Simulation summary

1. MgHg2ZnTe4 [P3m1, No. 156]: PBEsol volume 32.5 Å³ per atom
2. Cd3Se2Te [P3m1, No. 156]: rSCAN volume 31.0 Å³ per atom
3. Sr2CaGaN3 [P4/mmm, No. 123]: PBEsol volume 17.9 Å³ per atom
4. trigonal elemental selenium, +0.8% biaxial strain in the (11-20) plane: r2SCAN+D3(BJ) volume 27.2 Å³ per atom [experiment: unstrained Se (P3221): volume 27.10 Å³/atom (diffraction)]